At the PBEsol level, BaFe₂PSb in I4mm shows a density of states within about 0.2 eV of the Fermi energy of 0.693 states/eV per atom.

According to PBE, Sr₂TiNbO₆ in P4/mmm (under biaxial strain of +2.25% in the (001) plane) has an a-axis lattice constant of 4.097 Å, a c-axis lattice parameter of 7.914 Å, a mass density of 5.150 g cm⁻³, an average nearest-neighbor distance of 2.162 Å, a minimum distance from Ti to its nearest neighbors of 1.969 Å and a longest Ti bond length in the first coordination shell of 2.049 Å.

At the HSE06@PBE level, NaLiNb₂O₆ in R3 shows a calculated electronic band gap of 5.13 eV.

According to AM05, TaNb₃AsP₃ in Pmm2 has a calculated electronic band gap of 0.00 eV.

At the PBE+D3(BJ) level, NbVS₄ in P6̄m2 shows a mass density of 4.278 g cm⁻³, an average nearest-neighbor distance of 2.408 Å, an a-axis lattice constant of 3.229 Å, a c-axis lattice parameter of 11.70 Å and a ⟨d⟩ from the Nb site to its 6 NNs of 2.449 Å.

According to PBE, CdIn2Se4 in I-42m (at 4.5 GPa) has a calculated smallest valence-to-conduction band gap at the same k-point of 0.719 eV. As measured, CdIn2Se4 (α, P-42m) at ambient pressure has a smallest direct gap of 1.73 eV (absorption edge).

At the GLLB-SC level, Rb2S3 in Cmc21 (+1% biaxial strain in the (100) plane, other dimensions held) shows an electron effective mass of 0.76 m0.

According to HSEsol, cubic KCdF₃ in Pm3̄m has a calculated electronic band gap of 4.97 eV.

According to TPSS, face-centered cubic Au has a V/N of 17.5 A^3/atom. In the lab, it shows a volume of 16.96 Å³/atom (diffraction).

At the PBE level, Zr7Ni6B8 in P6/m shows a maximum spin magnetic moment on a single atom of 0.000 Bohr magnetons.

At the MACE-MPA-0 (machine-learned potential) level, Li₂Na₃Ag₃Se₄ in Cm shows a lowest optical phonon frequency at Γ (imaginary shown as negative) of 26.51 cm-1.

At the optB88-vdW level, ordered Sn₀.₅Si₀.₅Pb₂ in P3m1 (at 1.5 gigapascals) shows a density of states within about 0.4 eV of the Fermi energy of 0.255 states/eV per atom.

At the RPBE level, B2 NiAl in Pm3̄m (keeping the RuAl lattice) shows a calculated electronic band gap of 0.00 eV. Measurements on unstrained NiAl (CsCl structure, Pm-3m) find a band gap of 0 eV (metallic, no gap).

According to r2SCAN, MgGeN₂ in R3m (under biaxial strain of +0.75% in the (0001) plane) (remark: without LO-TO splitting) has a highest optical phonon frequency at Γ of 830 cm-1.

According to MACE-MPA-0 (machine-learned potential), CsCl-type RuTi has a V/N of 14.6 A^3/atom. Measurements on it find a volume of 14.47 Å³/atom (diffraction).

At the PBE level, ordered Mg₀.₇₅Cd₀.₂₅O in P2/m shows a mass density of 4.817 g cm⁻³, an average nearest-neighbor distance of 2.166 Å, an a-axis lattice constant of 5.407 Å, a cell length b of 3.108 Å, a c-axis lattice parameter of 10.39 Å and an angle β between the conventional lattice vectors a and c of 100.0 deg.

According to PBE, MgCdZnS₃ in P3m1 (under biaxial strain of +2.4% in the (0001) plane) has an out-of-plane strain normal to (0001) of -1.695 %.

At the LDA level, NbTi₃Si₂Ge₂ in Pmmm shows a density of states within about 0.2 eV of the Fermi energy of 0.606 states/eV per atom.

At the HSE06 level, MnO₂ in Pnnm shows a magnetic moment per atom of 0.00 μ_B/atom.

According to PBEsol, 4H-SiC (under biaxial strain of -2.4% in the (0001) plane) has a V/N of 9.9 A^3/atom. When unstrained SiC (R3m) is measured, the volume is 10.35 Å³/atom (diffraction).

At the PBEsol level, Ag₂Ni₃SbO₈ in R3̄m (at 12 gigapascals) shows a magnetic moment per atom of 0.21 μ_B/atom.

According to PBEsol, AsNiO₃ in R3̄c (remark: not the ground state) has a density of states within about 0.2 eV of the Fermi energy of 0.369 states/eV per atom, a spin polarization near EF of -39.81 % and a maximum spin magnetic moment on a single atom of 1.207 Bohr magnetons.

According to PBEsol, In₄GaAlN₆ in Cm has an electron effective mass of 0.08 m0.

At the HSE06 level, a sheet of GeSnSe4 (on the lattice of ZrSnSe4) shows an EA of 5.55 eV.

At the SevenNet-0 (machine-learned potential) level, SrZn₂Ge₂ in I4/mmm (under biaxial strain of +2% in the (001) plane) shows a V/N of 21.4 A^3/atom.

According to HSE03, In2MnPbTe4 in I-42m has a calculated electronic band gap of 0.00 eV.

According to PBEsol+D3(BJ), Mg₂CaCl₆ in C2/m (remark: doubtful: it includes the strain energy of another functional's geometry) has an E_form of -2.19 eV per atom.

According to r2SCAN, Sc₄AsN₃ in Cm has a mass density of 3.592 g cm⁻³, an average nearest-neighbor distance of 2.168 Å, an a-axis lattice constant of 12.13 Å, a cell length b of 3.855 Å, a c-axis lattice parameter of 7.362 Å and an angle β between the conventional lattice vectors a and c of 127.2 deg.

According to SevenNet-l3i5 (machine-learned potential), AlNb₂Mo₃Co₇ in R3m has a lowest optical phonon frequency at Γ (imaginary shown as negative) of 81.53 cm-1.

According to HSE06, MoSn₂Se₆ in C2/m (keeping the MoSn₂S₆ lattice) has a calculated electronic band gap of 0.00 eV.

At the HSE06@PBE level, monoclinic ZrO2 in P21/c (+2% uniaxial strain along [010]) shows a calculated smallest valence-to-conduction band gap at the same k-point of 5.688 eV. In experiments on unstrained ZrO2 (monoclinic, P21/c), the smallest direct gap is 5.3 eV (electron energy loss spectroscopy).

According to PBEsol, GeBi₂S₂Te₂ in I4̄m2 (at 4 gigapascals) has a ΔV/V0 of -6.600 %.